Computed values

1. Na2CO3 (sodium carbonate) (No. 2), neutral point defect V_C, 36-site supercell: DFT (PBE) mean outward relaxation of the nearest neighbours around the defect -0.338 angstrom, largest atomic shift in the host crystal 0.899 angstrom
2. rokühnite (H4FeO2Cl2): DFT (PBE) a-axis length 8.167 angstrom, b lattice parameter 8.413 angstrom, cell length c 3.732 angstrom [lab value: a = 7.352, b = 8.561, c = 3.637 Å (298 K, X-ray powder diffraction, on the paper's own axes)]
3. ThRhSi3 (I4mm), (100) surface, 6.4 Å film: DFT (PBEsol) E_surf 1.51 J/m^2
4. Ca3AsCl3 (No. 221), neutral point defect V_Cl, 28-site supercell: HSE06@PBE theoretical widest gap in the density of states around EF 1.531 eV, theoretical electronic gap between occupied and empty levels 1.069 eV, total spin magnetic moment of the cell 1 μB, maximum site-projected spin moment 0.022 μB
5. CsPbBr3 (Amm2): HSE06@PBE theoretical Eg 2.24 eV
6. RhCo intermetallic, (001) surface slab, approximately 8 Å in thickness, {10-11}-oriented in the parent hexagonal frame, platinum in place of the outermost cobalt: DFT (PBEsol) nearest-neighbor distance averaged over all atoms 2.512 angstrom, separation of the outermost nuclei along the surface normal 6.268 angstrom, distance from a substituted site to the nearest host atom in the film 2.492 angstrom
7. SnSi2 (tin silicide) (No. 139), (110) face, 4.7 Å thick film: MACE-MPA-0 (machine-learned potential) E_surf 0.45 J/m^2
8. SnGeHf2O8 (No. 35), neutral point defect V_O (site 3 of 4), 24-atom supercell, elemental reference states: r2SCAN+rVV10 (remark: doubtful: it includes the strain energy of another functional's geometry) energy of formation 4.93 eV
9. alpha-titanium trichloride, neutral point defect V_Ti, Ti-rich limit, 32-atom supercell: PET-OMat-S (machine-learned potential) (remark: doubtful: it includes the strain energy of another functional's geometry) energy of formation 2.64 eV
10. Co3Pd intermetallic (No. 44): MEAM (force field) mean atomic volume 12.4 Å^3/atom
11. B2 RuAl, (110) face, 4.2 Å thick film: r2SCAN meta-GGA DOS near EF (about ±0.2 eV) 1.360 states/eV per atom
12. Ca2SiCO6 (No. 155), point defect Lu_Ca, 1 of 8 replaced: r2SCAN meta-GGA a-axis length 5.213 angstrom, cell length c 16.76 angstrom, average distance from the dopant site to its 6 nearest neighbors 2.254 angstrom, atomic volume change ΔΩ/Ω0 -0.077 %
13. NaAlGe (P4/nmm), neutral Ge-on-Al antisite, 24-atom cell, from the pure elements: PET-OMat-S (machine-learned potential) energy of formation 0.54 eV
14. TiSiC2 (P3m1), P substituting for C (site 4 of 6), 1 in 18: HSEsol (remark: doubtful) total spin magnetic moment of the cell 0.500 μB, maximum site-projected spin moment 0.101 μB
15. Li2MgSnGe2 (lithium magnesium tin germanide) (No. 160), (11-20) face, 4.5 Å thick film: DFT (PBE) electron affinity 3.53 eV
16. Sn4S5Te3 (No. 8), neutral point defect V_S (site 2 of 4), 24-atom supercell, elemental reference states: DFT (PBEsol) energy of formation 1.24 eV
17. WMoO6 (tungsten molybdenum oxide) (No. 38), two-dimensional structure, 1-layer: DFT (PBE) (remark: doubtful) electron affinity 8.70 eV
18. GeSn2SiO8 (No. 10): SevenNet-l3i5+D3(BJ) (machine-learned potential) GH 112.0 GPa, Hill-averaged Young's modulus 286.5 GPa, maximum zone-centre vibrational frequency of the computational cell 816.6 cm-1, ΔH_mix relative to GeSi3O8 (P2/m) and GeSn3O8 (P2/m) 67.56 meV per atom
19. HfTi3N4 (hafnium titanium nitride) (No. 12): r2SCAN meta-GGA DOS near EF (about ±0.2 eV) 0.393 states/eV per atom
20. Au2O3 (gold(III) oxide) (No. 43), (010) face, 12.8 Å thick film: DFT (PBEsol) VBM depth below vacuum 6.53 eV
21. MoSSe (P-3m1), sheet, 2 layers: PET-OMat-S+D3(BJ) (machine-learned potential) cleaving energy 0.52 J/m^2
22. TaNbSe8 (P422): DFT (PBE) a-axis length 5.987 angstrom, cell length c 6.473 angstrom, mass per unit volume 6.482 g/cm^3, nearest-neighbor distance averaged over all atoms 2.597 angstrom, minimum interatomic distance 2.574 angstrom
23. NbW2S6 (niobium tungsten sulfide) (No. 8): optB86b-vdW (remark: doubtful: it includes the strain energy of another functional's geometry) formation energy from the elements -1.07 eV per atom
24. monoclinic sodium nickel oxide, (100) face, 5.0 Å thick film: r2SCAN meta-GGA (remark: doubtful: the cells may differ in a second way, such as a distortion that only some of them made, so their differences needn't come from the stated change) maximum site-projected spin moment 0.631 μB
25. HgMg2S2Se (No. 156), point defect Bi_Se, 1 of 4 replaced: TPSS (remark: doubtful: the moment doesn't fit the electron count, so bands are partly filled on this k-mesh) theoretical electronic gap between occupied and empty levels 0.000 eV
26. Cu2InAlO4 (copper indium aluminum oxide) (No. 164), (10-10) face, 5.3 Å thick film: DFT-LDA (remark: doubtful: it includes the strain energy of another functional's geometry) E_surf 0.83 J/m^2
27. CdZnO2 (cadmium zinc oxide) (No. 160), point defect P_O (next to 1 Cd and 3 Zn), P doping level: 25%: r2SCAN meta-GGA theoretical electronic gap between occupied and empty levels 0.000 eV
28. Sn3S5Se (No. 156), point defect As_S (site 1 of 5), 1 of 20 replaced: DFT-LDA theoretical widest gap in the density of states around EF 0.349 eV, theoretical electronic gap between occupied and empty levels 0.000 eV
29. AlNaSTe (No. 25), point defect Sb_Te, 1 of 8 replaced: DFT (PBEsol) (remark: doubtful: the moment doesn't fit the electron count, so bands are partly filled on this k-mesh) total spin magnetic moment of the cell 0.811 μB, maximum site-projected spin moment 0.182 μB
30. Sn2Ge3SiN8 (Pm), neutral Sn vacancy (site 2 of 2), 28-atom cell, from the pure elements: DFT (PBE) (remark: doubtful) energy of formation 7.02 eV
31. HfTaSi (hafnium tantalum silicide) (No. 62), (010) face, 5.4 Å thick film: PET-MAD-S 1.6 (machine-learned potential) E_surf 2.78 J/m^2
32. Mg3Cd intermetallic (No. 194): DFT (PBE) a-axis length 6.299 angstrom, cell length c 5.097 angstrom, mass per unit volume 3.514 g/cm^3, nearest-neighbor distance averaged over all atoms 3.125 angstrom, minimum interatomic distance 3.125 angstrom [lab value: a = 6.306, c = 5.08 Å (DO19)]